First-principles data

ordered Cs0.25K0.75I [Pm-3m] / PBEsol / harmonic mean of the directional hole effective masses 0.958 m_0 / isotropic shear modulus μ (Hill approximation) 5.40 GPa / aggregate Young's modulus Y (VRH) 13.99 GPa / highest Gamma-point phonon wavenumber of the calculated cell 97.20 cm⁻¹ / enthalpy of mixing ΔH_mix from the Fm-3m end members KI and CsI 23.30 meV per atom / νH 0.295
rhombohedral potassium niobate, -2.25% biaxial strain parallel to (0001), zero out-of-plane strain / PBE (remark: doubtful) / harmonic mean of the directional hole effective masses 1.458 m_0
rock-salt NbC [Fm-3m], +1.6% biaxial strain in the (001) plane / r2SCAN / volume 11.5 Å³/atom; vs experiment: unstrained NbC (Fm-3m): volume = 11.16 Å³/atom (diffraction)
half-Heusler HfNiSi, at a pressure of 8 GPa / GW (G₀W₀@PBE) / theoretical Eg (direct) 1.900 eV
CoNiSi4 [R-3m] / PBEsol / formation energy per atom -0.56 eV atom⁻¹
HgZn2S3 [P3m1] / PBEsol / elastic constant C13 48.58 GPa / elastic constant C33 131.6 GPa / elastic constant C44 23.13 GPa / νH 0.337 / vL (polycrystal) 4.325 km/s / transverse acoustic velocity vT in polycrystalline form 2.145 km/s
gold [Fm-3m] / LDA / D(E) averaged from about 0.2 eV below to about 0.2 eV above EF 0.279 states/eV per atom / average band velocity magnitude at EF 13.49 10⁵ m/s / isotropic shear modulus μ (Hill approximation) 25.88 GPa / aggregate Young's modulus Y (VRH) 74.39 GPa / elastic constant C11 216.6 GPa / elastic constant C12 188.2 GPa; vs experiment: shear modulus = 28 GPa (fcc, polycrystal), Young's modulus = 78 GPa (293 K), C11 = 186 GPa (fcc, single crystal, 298 K), C12 = 157 GPa (fcc, single crystal, 298 K)
alpha-zirconium / PBEsol / K0 99 GPa; vs experiment: bulk modulus = 91 GPa (hexagonal)